Simulation summary

Compound  Symmetry  System  Method  Remark  Result  experiment
monoclinic TaWSe3Te  Pm  -  r2SCAN+D3(BJ)  -  mean atomic volume 23 Å^3/atom  -
tetragonal ZnScZr2  P4mm  -  GGA-PBEsol  -  C13 80.90 GPa; C33 108.1 GPa; C44 53.93 GPa; polarization-averaged intraband plasma energy 2.604 eV; ħω_p,ab 2.988 eV; Drude ħω_p (c-axis component) 1.577 eV  -
orthorhombic HfNbWAl9  Fmm2  -  GGA-PBEsol  -  K0 133 GPa  -
orthorhombic Al2S2Se  Imm2  -  PET-OMAD-S (machine-learned potential)  -  polycrystalline shear modulus in the Voigt-Reuss-Hill approximation 24.14 GPa; aggregate Young's modulus Y (VRH) 58.88 GPa; Poisson's ratio from the Hill-averaged bulk and shear moduli 0.220; isotropic aggregate VP 4.772 km s⁻¹; polycrystalline transverse sound velocity 2.860 km s⁻¹; θD from the mean sound velocity 335.3 K  -
tetragonal HfTa2V3C6  P4mm  -  r²SCAN  -  ρ 10.20 g cm⁻³; average distance from each atom to its closest neighbor 2.100 Å; lattice parameter a 3.094 Å; cell parameter along the c axis 13.02 Å; mean bond length between the V site and its 6 nearest neighbours 2.166 Å  -
fluorite-type PtSn2  Fm-3m  -  HSE03  -  mean atomic volume 23 Å^3/atom  volume = 22.19 Å³/atom (diffraction)
chalcopyrite silver indium selenide  I-42d  -1.5% strain applied along the [110] axis  PET-OMAD-S (machine-learned potential)  -  strain energy Es 0.792 meV atom⁻¹; σ_uniaxial (tensile > 0) -0.614 GPa  -
tetragonal SrPtPdGa2  I-4m2  -  PBEsol+DMFT  -  maximum PM-phase persistent d-shell moment 0.019 μ_B; maximum instantaneous local moment of a d shell 0.701 μ_B; quasiparticle mass enhancement 1.006  -
hexagonal Y2AgAuTe  P-6m2  pressure: 3 GPa  TM  -  DOS near EF (about ±0.2 eV) 1.022 states/eV per atom  -
orthorhombic Mg2CdHgS2Se2  Pmm2  -  GGA-PBEsol  -  formation enthalpy -0.8 eV atom⁻¹  -
orthorhombic In2B3P2Sb3  Imm2  -  AM05  -  mean atomic volume 21 Å^3/atom  -
rocksalt indium phosphide  Fm-3m  (110) plane strained biaxially by -1%  GGA-PBEsol  -  lowest zone-center optical phonon frequency (negative if imaginary) 171.2 cm⁻¹  -
TaNbN  P4/nmm  -  GGA-PBEsol  -  DOS near EF (about ±0.2 eV) 0.567 states/eV per atom; polycrystalline shear modulus in the Voigt-Reuss-Hill approximation 121.7 GPa; aggregate Young's modulus Y (VRH) 318.0 GPa; C11 464.2 GPa; C12 182.3 GPa; C13 187.6 GPa  -
rhombohedral CaCdBr2  R-3m  -  r²SCAN  -  hole effective mass (harmonic mean over directions) 0.751 mₑ  -
Pb5C3Ge2  I-4m2  -  HISS  -  mean atomic volume 23 Å^3/atom  -
hexagonal close-packed barium  -  hcp (A3) input geometry  r²SCAN  -  DOS near EF (about ±0.2 eV) 1.628 states/eV per atom; structural energy difference ΔE relative to the bcc phase 34.62 meV atom⁻¹  -
orthorhombic titanium monotelluride  Pnma  at the lattice parameters of ZrTe  HISS  -  computed bandgap 0.0 eV  -
rhombohedral In6AlP4As3  R3m  -  GGA-PBEsol  -  lowest zone-center optical phonon frequency (negative if imaginary) 27.60 cm⁻¹  -
trigonal Rb2AgRhH6  P-3m1  (0001) plane strained biaxially by -3%  r2SCAN+D3(BJ)-ATM  -  low-frequency dielectric constant 8  -
orthorhombic K2VCl3F  Immm  -  r²SCAN  not the ground state  net spin moment 0.4 μB per atom  -
tetragonal TaHfW3  I4mm  -  HSE  doubtful: it includes the strain energy of another functional's geometry  formation enthalpy 0.0 eV atom⁻¹  -
orthorhombic CoAlF5  Immm  -  HSE  -  net spin moment 0.4 μB per atom  -
trigonal SnGeSiO6  P312  -  rigid-ion Morse (force field)  -  C44 137.3 GPa; Poisson's ratio from the Hill-averaged bulk and shear moduli 0.268; isotropic aggregate VP 8.517 km s⁻¹; polycrystalline transverse sound velocity 4.797 km s⁻¹; θD from the mean sound velocity 739.9 K  -
rhombohedral ZnGa4As4S  R3m  -  r²SCAN  -  computed bandgap 1.0 eV  -